CoPd3Si4 [Pm], Bi substituting for Si (site 4 of 4), 1 in 16 by DFT (LDA) => electronic density of states near the Fermi level (within about 0.4 eV) 0.300 states/eV per atom
B5P2AsSb2 [C2], (100) surface, 7.7 Å film by hybrid DFT (HSE06) => computed minimum direct band gap 0.796 eV
ramsdellite TiO2 [Pnma], (100) surface, 4.7 Å film by hybrid DFT (HSE06) => computed minimum direct band gap 4.899 eV [lab value: bulk TiO2 (anatase, I41/amd): smallest direct gap 3.98 eV (experiment quoted from earlier work)]
tetragonal CoNi2Al2 (001) surface [I4/mmm], 14.4 Å film by MACE-MPA-0 (machine-learned potential) => specific surface energy 2.92 J/m^2
trigonal Mg6IrPd2 [P-3m1] by SevenNet-l3i5 (machine-learned potential) => ΔEf -0.40 eV/atom
MgIn2GeN4 [I-42m], Sb substituting for Mg, 1 in 4 by DFT (r2SCAN) => computed largest energy gap near the Fermi level 0.215 eV, computed highest occupied to lowest unoccupied eigenvalue gap 0.000 eV
orthorhombic VW3O8 [Immm] by r²SCAN-L => magnetic moment per atom 0.06 μB/atom
hexagonal BaIr (11-20) surface [P63/mmc], 10.9 Å film by vdW-DF3-opt2 => electronic density of states near the Fermi level (within about 0.2 eV) 1.231 states/eV per atom
hexagonal MgCu2 [P63/mmc] by r²SCAN-L => electronic density of states near the Fermi level (within about 0.4 eV) 0.374 states/eV per atom
tetragonal TiRu3Al2 (101) surface [P4/mmm], 11.4 Å film by hybrid DFT (HSE06) => WF 4.15 eV
Co2GaAl, (110) film, about 8 Å thick by DFT (r2SCAN) => WF 4.94 eV
rhombohedral Mg4Rh3Ni [R-3m] by AM05 => electronic density of states near the Fermi level (within about 0.4 eV) 0.660 states/eV per atom